LDA predicts that TaCl₄ (space group C2/m) has a cell volume per atom of 22.6 A^3/atom. In the lab, TaCl4 (C2/m) shows a volume of 24.57 Å³/atom (diffraction).
BEEF-vdW gives corundum-type Ta₂Mg₄O₉ a cell volume per atom of 11.2 A^3/atom. Measurements on it find a volume of 10.82 Å³/atom (diffraction).
r2SCAN+D4 gives A15 IrV₃ (space group Pm-3n) a cell volume per atom of 13.3 A^3/atom. Experiment gives it a volume of 13.70 Å³/atom (diffraction).
HSE06 gives PtMo (space group Pmma) a cell volume per atom of 14.9 A^3/atom.
r2SCAN+D3 predicts that Cs2Ba3(P2O7)2 (space group P212121) has a cell volume per atom of 17.5 A^3/atom. Experimentally, Cs2Ba3(P2O7)2 (P212121) has a volume of 17.60 Å³/atom (296 K, diffraction).
vdW-DF2 predicts that Pt₃Li₂B (space group P4₃32) has a cell volume per atom of 14.4 A^3/atom. In the lab, it shows a volume of 12.84 Å³/atom (diffraction).
r2SCAN+D4 predicts that C15 Pt₂La has a cell volume per atom of 19.8 A^3/atom. When it is measured, the volume is 19.63 Å³/atom (diffraction).
r2SCAN+rVV10 gives alpha-Ti (space group P63/mmc) a cell volume per atom of 17.2 A^3/atom. Experiment gives it a volume of 17.66 Å³/atom (diffraction).
OFR2 predicts that Ni2TiAl (space group Fm-3m) has a cell volume per atom of 12.4 A^3/atom.
PBE predicts that Cu₃Ba₂NaS₅ (space group C2/m) has a cell volume per atom of 21.7 A^3/atom. As measured, Cu3Ba2NaS5 (C2/m) has a volume of 21.12 Å³/atom (150 K, diffraction).
optB88-vdW gives CeNaP₂Se₆ (space group P2₁/c) a cell volume per atom of 25.7 A^3/atom. Experiment gives it a volume of 25.52 Å³/atom (293 K, diffraction).
r2SCAN+rVV10 predicts that marcasite RuP₂ has a cell volume per atom of 14.5 A^3/atom. In experiments on RuP2 (Pnnm), the volume is 14.42 Å³/atom (diffraction).
SCAN predicts that 1T-VSe₂ (space group P-3m1) has a cell volume per atom of 21.2 A^3/atom.
BEEF-vdW gives Rh₃Th (space group Pm-3m) a cell volume per atom of 17.9 A^3/atom. When it is measured, the volume is 17.73 Å³/atom (diffraction).
r2SCAN0 predicts that Cu₃KS₂ (space group C2/m) has a cell volume per atom of 18.0 A^3/atom. Experimentally, Cu3KS2 (C2/m) has a volume of 18.23 Å³/atom (diffraction).
BLYP predicts that monoclinic NdPO₄ has a cell volume per atom of 13.0 A^3/atom. As measured, it has a volume of 12.14 Å³/atom (diffraction).
r2SCAN+rVV10 predicts that chiolite (Al₃Na₅F₁₄) has a cell volume per atom of 11.2 A^3/atom. Experiment gives Al3Na5F14 (P4/mnc) a volume of 11.63 Å³/atom (diffraction).
PBEsol gives SnF₄ (space group I4/mmm) a cell volume per atom of 13.8 A^3/atom. As measured, it has a volume of 13.01 Å³/atom (diffraction).
optB86b-vdW predicts that spinel Cr₂MgO₄ has a cell volume per atom of 10.4 A^3/atom. In experiments on it, the volume is 10.32 Å³/atom (293 K, diffraction).
PBE+D3 gives zincblende SiC a cell volume per atom of 10.3 A^3/atom. In the lab, it shows a volume of 10.35 Å³/atom (diffraction).
RPBE predicts that double perovskite EuBa₂SbO₆ has a cell volume per atom of 16.3 A^3/atom. As measured, it has a volume of 15.29 Å³/atom (diffraction).
r2SCAN+U gives jacobsite (Fe₂MnO₄) a cell volume per atom of 11.1 A^3/atom. Measurements on it find a volume of 10.96 Å³/atom (diffraction).
rev-vdW-DF2 predicts that α-Sn (space group Fd-3m) has a cell volume per atom of 36.0 A^3/atom. In experiments on it, the volume is 34.19 Å³/atom (diffraction).
r²SCAN gives calcite-type FeBO3 (space group R-3c) a cell volume per atom of 8.9 A^3/atom. As measured, it has a volume of 8.95 Å³/atom (diffraction).
revPBE+D3 gives Nb₄Sr₅O₁₅ (space group P-3c1) a cell volume per atom of 13.3 A^3/atom. In experiments on it, the volume is 13.30 Å³/atom (293 K, diffraction).
RPBE predicts that NaCl-type RbH has a cell volume per atom of 30.2 A^3/atom. As measured, it has a volume of 27.50 Å³/atom (diffraction).
r2SCAN+D4 gives WB₄ (space group P6₃/mmc) a cell volume per atom of 8.2 A^3/atom.
PBE0 gives L21 SnMnRh₂ a cell volume per atom of 15.3 A^3/atom. When SnMnRh2 (Fm-3m) is measured, the volume is 15.20 Å³/atom (diffraction).
MACE-MPA-0 (a learned potential that was trained on PBE), at its own relaxed structure and not DFT's predicts that NaCl-type LiH has a cell volume per atom of 8.0 A^3/atom. In experiments on it, the volume is 8.45 Å³/atom (diffraction).
RPBE gives VNa₃B₆O₁₃ (space group P2₁2₁2₁) (remark: it relaxed far from the starting structure) a cell volume per atom of 11.9 A^3/atom. In experiments on it, the volume is 10.77 Å³/atom (273 K, diffraction).
optB86b-vdW gives CuBiOSe (space group P4/nmm) a cell volume per atom of 17.4 A^3/atom.
r2SCANh gives Li2ZnSnSe4 (space group Pc) a cell volume per atom of 24.8 A^3/atom. When it is measured, the volume is 24.45 Å³/atom (296 K, diffraction).